Calculated properties

At the HSE level, HgSrNa2Sb2 in Pmc21 shows a calculated least direct gap of 0.27 eV. At the r2SCAN+rVV10 level, Mg2PBr in I-42d shows a calculated least direct gap of 2.60 eV. At the HSE level, MgBe2N2 in P-3m1 shows a calculated least direct gap of 6.56 eV. When ZrI2 (α (β-MoTe2 type), P21/m) is measured, the band gap is 0.1 eV (approximate, electrical). According to HSE06+D3, zirconium diiodide in P63/mmc has a calculated least direct gap of 1.42 eV, a density of 6.73 g/cm³ and an energy above competing phases of -78 meV/atom. At the HSE level, sodium tin bromide in R3c shows a calculated least direct gap of 3.12 eV. According to HSE, CsTeO2F in Cm has a calculated least direct gap of 3.38 eV. According to optB86b-vdW, Hg4BF5 in Cm has a calculated least direct gap of 1.19 eV. According to r²SCAN, GaHgSe in P3m1 has a calculated least direct gap of 1.76 eV. At the HSE level, Ti2DyNaO6 in Pmc21 (remark: 4f levels left out) shows a calculated least direct gap of 4.58 eV. In experiments on CaGa2S4 (orthorhombic, Fddd), the band gap is 4.2 eV. According to HSE, calcium thiogallate in Cccm has a calculated least direct gap of 3.91 eV. At the HSE level, LiPaN2 in R-3m shows a calculated least direct gap of 3.02 eV. According to HSE, ErScO3 in Pnma (remark: 4f levels left out) has a calculated least direct gap of 6.43 eV. According to r²SCAN, NbSrKO4 in P4/nmm has a calculated least direct gap of 2.19 eV. According to HSE06+D3, Te3SeO8 in P21 has a calculated least direct gap of 4.38 eV and a density of 5.76 g/cm³. At the HSE level, Mg2GePBr5 in P3m1 shows a calculated least direct gap of 2.52 eV. According to HSE, Li2B7N5H8 in P1 has a calculated least direct gap of 5.90 eV. In the lab, TaO2 (P42/mnm) shows a band gap of 0.3 eV (film, spectroscopic ellipsometry). According to HSE, tantalum dioxide in P21/c has a calculated least direct gap of 1.37 eV. At the r²SCAN level, VCuK2S4 in Fddd shows a calculated least direct gap of 1.40 eV. At the r2SCAN+rVV10 level, RbNa3S2O8 in P-3m1 shows a calculated least direct gap of 5.90 eV. According to r²SCAN, Ca3Cd(TeO3)4 in P-1 has a calculated least direct gap of 3.73 eV. In experiments on CaF2 (Fm-3m), the smallest direct gap is 11.7 eV (fluorite, single crystal, Γ15-Γ1 interband transition, above exciton peak, reflection spectra) and the density is 3.2 g/cm³ (fluorite). According to HSE, CaF2 in Fm-3m has a calculated least direct gap of 9.62 eV and a density of 3.17 g/cm³. As measured, CsLiMoO4 (F-43m) has an optical gap of 4.2 eV (single crystal, optical absorption edge). At the HSE level, cesium lithium molybdate in F-43m shows a calculated least direct gap of 6.14 eV. At the HSE level, ZrPdRa2O6 in R-3m shows a calculated least direct gap of 3.12 eV. At the HSE level, ZnCd2K3Sb3 in Cmcm shows a calculated least direct gap of 1.01 eV.